Within PBEsol, a neutral vacant yttrium site (site 1 of 2) in tetragonal Y8Si5As (I-4) (28-atom cell, from the pure elements) is found to have a formation energy of 3.06 eV.

In substituting for Ge in La2NiGeO6 (C2/m) (1 in 4) was studied in r2SCAN+rVV10 (remark: not the ground state), where its net spin moment of the cell equals 7 μB and its largest spin moment on one atom equals 1.625 μB.

tetragonal Cs2AgBiCl6 (I4/m) was studied in PET-OMAD-S (machine-learned potential), where its elastic constant C44 equals 4.36 GPa, its Poisson's ratio (Hill average) equals 0.386, its longitudinal speed of sound in a polycrystal equals 2.923 km/s, its transverse speed of sound in a polycrystal equals 1.258 km/s and its elastic Debye temperature equals 135.6 K.

Within HSE06, a neutral interstitial boron atom in tetragonal SrRhSn (P4/nmm) (24-atom cell) is found to have a density of states within about 0.4 eV of the Fermi level of 0.602 states/eV per atom.

Within r2SCAN, tetragonal TiWN (I4_1md) is found to have a density of states within about 0.2 eV of the Fermi level of 0.497 states/eV per atom.

Within PBEsol, oxygen-site nitrogen (site 7 of 7) in triclinic CaMnP2O7 (P-1) (1 in 28) (remark: doubtful) is found to have a largest spin moment on one atom of 4.336 μB.

Tellurium-site antimony in trigonal HfTiSe3Te (P3m1) (1 in 4) was studied in r2SCAN+D3(BJ), where its lattice constant a equals 3.669 Å, its lattice constant c equals 12.59 Å, its mean distance from the doped site to its 3 nearest neighbours equals 2.943 Å and its change in volume per atom equals -1.079 %.

The (10-10) surface of Zr6SiSb2 (P-62m) (19.5 Å film) was studied in PBEsol, where its work function equals 3.81 eV.

A neutral selenium-on-sulfur antisite (site 2 of 2) in hexagonal WMo3S4Se4 (P-6m2) (36-atom cell, from the pure elements) was studied in LDA (remark: doubtful: it includes the strain energy of another functional's geometry), where its formation energy equals 0.74 eV.

The (110) face of cubic ordered SrMg0.5Zn0.5 (Fm-3m) (11.2 Å film) was studied in PBEsol, where its work function equals 2.82 eV.

Within r2SCAN, orthorhombic KAgCO3 (Ibca) is found to have a lattice constant a of 5.685 Å, a lattice constant b of 5.882 Å and a lattice constant c of 20.58 Å. As measured, it has a = 5.775, b = 5.944, c = 20.389 Å (293 K, diffraction, on the paper's own axes).

Within r2SCAN, a neutral vacant nitrogen site (site 3 of 3) in trigonal In4N3P (P3m1) (32-atom cell, from the pure elements) is found to have a formation energy of 1.80 eV.

Within LDA, a neutral vacant cadmium site (site 4 of 8) in rhombohedral ordered CdS0.5Se0.5 (R3m) (48-atom cell, from the pure elements) (remark: doubtful: it includes the strain energy of another functional's geometry) is found to have a formation energy of 3.72 eV.

Within r2SCAN, Na substituting for V in Sr3V2O8 (R-3m) (1 in 4) (remark: doubtful: the cell's symmetry or starting geometry may have kept it from a lower structure) is found to have a mean distance from the doped site to its 4 nearest neighbours of 2.110 Å and a change in volume per atom of 2.906 %.

Bismuth-site cadmium in tetragonal USbBi (P4/nmm) (1 in 8) was studied in rVV10 (remark: doubtful: the cells may be in different spin or electronic states, so their differences needn't come from the stated change), where its density of states within about 0.4 eV of the Fermi level equals 1.644 states/eV per atom, its net spin moment of the cell equals 0.038 μB and its largest spin moment on one atom equals 2.029 μB.

Within revTPSS, a neutral vacant gold site (next to 3 P) in hexagonal Sr2Au2PAs (P-6m2) (24-atom cell, from the pure elements) (remark: doubtful: it includes the strain energy of another functional's geometry) is found to have a formation energy of 0.60 eV.

Within r2SCAN+SOC, a neutral molybdenum-on-tungsten antisite in trigonal WMo5N3 (P3m1) (36-atom cell, from the pure elements) is found to have a formation energy of -0.28 eV.

Within r2SCAN, hexagonal LaNiGa (P6_3/mmc) is found to have a lattice constant a of 4.267 Å, a lattice constant c of 8.108 Å, a density of 6.944 g/cm³, a mean distance to the nearest neighbour of 2.706 Å and a shortest distance between two atoms of 2.464 Å.

The neutral barium self-interstitial in tetragonal Ba4ZnAl (P4/mmm) (24-atom cell, from the pure elements) was studied in optB88-vdW (remark: doubtful: it includes the strain energy of another functional's geometry), where its formation energy equals 1.13 eV.

The (100) face of orthorhombic Mg2TaN3 (Cmc2_1) (15.2 Å film) was studied in r2SCAN, where its surface energy equals 1.33 J/m2.

Within PBEsol, Ir4Ag2Rh (Cmcm) is found to have a volume of 14.7 Å³/atom.

A neutral vacant nickel site in hexagonal Ni2Sn3 (P6_3/mmc) (30-atom cell) was studied in HSE06, where its density of states within about 0.4 eV of the Fermi level equals 0.278 states/eV per atom.

Al2B5N7 (C2) was studied in r2SCAN, where its lattice constant a equals 8.623 Å, its lattice constant b equals 3.840 Å and its lattice constant c equals 6.035 Å.

A neutral Zn vacancy (site 1 of 3) in Mg2CdZn3S6 (Cm) (48-atom cell, from the pure elements) was studied in BEEF-vdW (remark: doubtful: it includes the strain energy of another functional's geometry), where its formation energy equals 4.41 eV.

The (11-20) face of hexagonal Ba3SnN (P6_3/mmc) (7.6 Å film) was studied in HSE06 (remark: doubtful: it includes the strain energy of another functional's geometry), where its surface energy equals 0.44 J/m2.

Within TM, A15 Nb3Ge (Pm-3n) (remark: doubtful: the average over energy may be far from the value at the Fermi level itself, and can even change the other way) is found to have a density of states within about 0.4 eV of the Fermi level of 1.118 states/eV per atom.

Within r2SCAN, Li substituting for Ga (site 1 of 3) in Sr2Pd3AuGa4 (P-4m2) (1 in 16) is found to have a density of states within about 0.4 eV of the Fermi level of 0.467 states/eV per atom.

Within HSE06, the (100) surface of HfAu4Ga (Cmmm) (4.9 Å film) is found to have a calculated band gap of 0.00 eV.

Within PBEsol+DMFT, monoclinic ordered Hf0.5Ti0.5Te2 (P2/m) is found to have a largest lasting moment of a d shell in the paramagnet of 0.128 μB, a largest instantaneous moment of a d shell of 1.532 μB and a mass enhancement of the quasiparticles of 1.111.

A sheet of Pb4S2TeSe was studied in LDA (remark: doubtful), where its electron affinity equals 3.42 eV.

Arsenic-site tin (next to 3 Ga and 1 In) in monoclinic InGa3N2As2 (Pm) (1 in 8) was studied in HSEsol, where its density of states within about 0.4 eV of the Fermi level equals 0.097 states/eV per atom.

Al substituting for Zn in Sr2ZnO2I2 (C2/m) (1 in 6) was studied in HSE06, where its calculated widest gap near the Fermi level equals 1.861 eV, its calculated gap between filled and empty levels equals 1.470 eV, its net spin moment of the cell equals 1 μB and its largest spin moment on one atom equals 0.065 μB.